In4GaP5 in Imm2, -3.6% uniaxial strain along [001], other dimensions held by r2SCAN -> mean distance to the closest neighbouring atom 2.450 Å, d$_{min}$(P–first shell) 2.341 Å, distance from phosphorus to the furthest atom in its first coordination sphere 2.528 Å
InGaAlN3 in Cmc21, +1.5% biaxial strain in the (010) plane by HSE06@PBE -> calculated bandgap 2.50 eV
MoSeTe in R3m, #160, (0001) plane strained biaxially by +3%, remaining dimensions unchanged by optB88-vdW -> E$_{strain}$ 22.53 meV/atom, mean in-plane stress σ$_{∥}$ (positive = tensile) 4.705 GPa
ordered Sn$_{0.25}$Si$_{0.25}$Ge$_{0.5}$ in Cm, #8 by r2SCAN -> d$_{min}$(Si–first shell) 2.390 Å, distance from silicon to the furthest atom in its first coordination sphere 2.455 Å
InSb by PBE -> compression modulus 37 GPa; vs observed: bulk modulus 46.5 GPa (zincblende, ultrasonic)
In$_{2}$Lu$_{3}$N$_{5}$ in C2/m, #12 by SevenNet-l3i5 (machine-learned potential) -> mean atomic volume 13.2 Å³ per atom
B11 CuTi by PBE -> density of electronic states g(E) within roughly 0.2 eV on either side of the Fermi level 0.624 states/eV per atom, average Fermi velocity 3.779 10⁵ m/s
Sc3B5As8 in Pm by PBEsol -> theoretical density 4.994 g/cm^3, mean distance to the closest neighbouring atom 2.149 Å, a-axis lattice constant 5.647 Å, b-axis length 3.336 Å, lattice parameter c 14.08 Å, conventional unit cell angle β 98.86 °
Ba$_{2}$O$_{6}$TaZr in P4/mmm, #123, at p = 2.5 GPa by r2SCAN -> mean atomic volume 14.1 Å³ per atom
Co$_{3}$MoNb$_{3}$Ru$_{5}$ in Pmm2, #25 by WC -> density of electronic states g(E) within roughly 0.4 eV on either side of the Fermi level 1.079 states/eV per atom
AgAlCu$_{2}$ in P2/m, #10 by PET-OMat-S (machine-learned potential) -> lowest Γ-point phonon frequency excluding acoustic modes (imaginary reported as negative) 39.93 cm⁻¹
GaH$_{2}$O$_{4}$Y in Pm, #6, under biaxial strain of -3% in the (001) plane by GW (G₀W₀@PBE) -> calculated minimum direct band gap 5.371 eV
As$_{4}$BaCaPd$_{4}$ in I4/mmm, #139 by WC -> density of electronic states g(E) within roughly 0.2 eV on either side of the Fermi level 0.376 states/eV per atom
Al$_{2}$As$_{4}$Ga$_{3}$Sb in R3m, #160 by GFN1-xTB (tight binding) (remark: without LO-TO splitting) -> top zone-centre optical mode 382 cm⁻¹
Ba$_{2}$NbO$_{6}$Ti in Fm$\bar{3}$m, #225 by SevenNet-l3i5 (machine-learned potential) (remark: without LO-TO splitting) -> top zone-centre optical mode 620 cm⁻¹
α-MoSi2 in I4/mmm by CHGNet 0.3.0 (machine-learned potential) -> mean atomic volume 13.6 Å³ per atom; vs observed: volume 13.42 Å³/atom (diffraction)